compound & space group & case & method & remark & result & experiment \\
\hline
Al$_{2}$Ir & P4/mmm, #123 & - & LDA & - & density of states N(E) averaged over approximately E$_{F}$ ± 0.2 eV 0.332 states/eV per atom; Fermi velocity averaged over the Fermi surface 8.305 10⁵ m/s & - \\
HfSe$_{2}$SnTe$_{2}$ & - & two-dimensional crystal & PBE & - & average nearest-neighbor distance ⟨d$_{NN}$⟩ 2.757 Å; vertical distance between the top and bottom atoms 3.422 Å; lattice constant a 3.870 Å; lattice parameter b 7.041 Å; average distance from the Sn site to its 6 nearest neighbors 2.911 Å & - \\
rock-salt NTi & - & biaxially strained by -1.5% in the (001) plane & PET-OMat-S (machine-learned potential) & - & lowest zone-center optical phonon frequency (negative if imaginary) 466.2 cm^-1 & - \\
CaSe$_{3}$ & Pmm2, #25 & - & PBEsol & - & Fermi velocity averaged over the Fermi surface 13.25 10⁵ m/s & - \\
tetradymite-type Bi$_{2}$Se$_{2}$Te & - & - & rVV10 & - & calculated bandgap 0.46 eV & Bi2Se2Te (alloy, R-3m): band gap = 0.25 eV (ARPES at 10-80 K) \\
Li2CaSiO4 & I-42m & at 2.5 GPa & PBEsol & - & lattice constant a 5.003 Å; lattice parameter c 6.333 Å; volumetric mass density 3.060 g/cm^3; average nearest-neighbor distance ⟨d$_{NN}$⟩ 1.806 Å; distance from oxygen to the closest atom in its first coordination shell 1.644 Å; maximum first-shell bond length around oxygen 1.644 Å & Li2CaSiO4 (tetragonal I-42m) at ambient pressure: a = 5.047, c = 6.486 Å \\
cubic BaO$_{3}$Sn & - & biaxially strained by +2% in the (111) plane & PBEsol & - & cell volume per atom 14.4 A^3/atom & unstrained BaO3Sn (Pm-3m): volume = 13.87 Å³/atom (diffraction) \\
cubic Laves phase Au$_{2}$Na & - & at a pressure of 2.5 GPa & PW91 & - & Poisson's ratio (Voigt–Reuss–Hill average) 0.331; isotropic aggregate V$_{P}$ 3.578 km/s; transverse acoustic velocity v$_{T}$ in polycrystalline form 1.797 km/s; Θ$_{D}$ (elastic) 219.5 K & - \\
AlGa$_{3}$In$_{2}$N$_{6}$ & Pm, #6 & biaxially strained by -1.5% in the (001) plane & PET-OMat-S (machine-learned potential) & - & strain energy per atom 5.896 meV per atom; avg. in-plane stress (+ = tension) -5.069 GPa & - \\
MoS$_{2}$Se$_{2}$W & - & two-dimensional crystal & PET-MAD-S 1.6 (machine-learned potential) & - & heat of formation -0.82 eV per atom & - \\
CuAuBrI & Pmm2 & - & PET-OMat-S (machine-learned potential) & - & heat of formation -0.15 eV per atom & - \\
Cu3GeO4 & C2/m & - & PBE+U & - & density of states N(E) averaged over approximately E$_{F}$ ± 0.4 eV 0.377 states/eV per atom & - \\
HfO$_{4}$Sn & P2$_{1}$/c, #14 & - & PBE & - & volumetric mass density 7.868 g/cm^3; average nearest-neighbor distance ⟨d$_{NN}$⟩ 2.088 Å; lattice constant a 5.840 Å; lattice parameter b 4.843 Å; lattice parameter c 5.825 Å; conventional unit cell angle β 112.3 deg & - \\
FeCoAl2As2 & R-3m & +2% biaxial strain in the (11-20) plane & PBE & - & density of states N(E) averaged over approximately E$_{F}$ ± 0.2 eV 0.715 states/eV per atom; spin polarization near the Fermi level -39.80 %; maximum local spin moment 0.543 Bohr magnetons; strain energy per atom 7.089 meV per atom; avg. in-plane stress (+ = tension) 3.517 GPa & - \\
SnGeO4 & Pmn21 & +1.5% uniaxial strain along [100], other dimensions held & PBE & - & CBM effective mass 0.16 m_e & - \\
Al$_{5}$Mo & P6$_{3}$22, #182 & uniaxially strained by +1% along [0001] & EAM (force field) & - & cell volume per atom 17.1 A^3/atom & unstrained Al5Mo (P6322): volume = 15.43 Å³/atom (diffraction) \\
SiO2 & P6222 & -1% uniaxial strain along [11-20] & PET-OMAD-S (machine-learned potential) & - & cell volume per atom 13.8 A^3/atom & unstrained SiO2 (P6222): volume = 13.23 Å³/atom (diffraction) \\
MoAg & Cmmm & - & LDA & - & density of states N(E) averaged over approximately E$_{F}$ ± 0.2 eV 0.669 states/eV per atom; Fermi velocity averaged over the Fermi surface 5.764 10⁵ m/s & - \\
InSbSe$_{2}$Te & - & two-dimensional crystal, in the SbGaSe$_{2}$Te lattice & PBE & doubtful & electron affinity χ 3.80 eV & - \\
cubic perovskite Br$_{3}$KPb & - & - & revPBE+D3(BJ) & - & cell volume per atom 41.2 A^3/atom & - \\
Er$_2$CoSi$_2$ & C2/m, #12 & - & PBE & - & cell volume per atom 18.3 A^3/atom & volume = 18.35 Å³/atom (diffraction) \\
GeMoSi & Cmmm, #65 & uniaxially strained by -2.4% along [001] & PBE & - & cell volume per atom 14.2 A^3/atom & - \\
Zr2Nb3C2N3 & R3m & at 12 GPa & r2SCAN & - & relative volume change -3.874 % & - \\
BiLaO$_{8}$V$_{2}$ & I$\bar{4}$m2, #119 & - & PBE+U & - & cell volume per atom 15.3 A^3/atom & - \\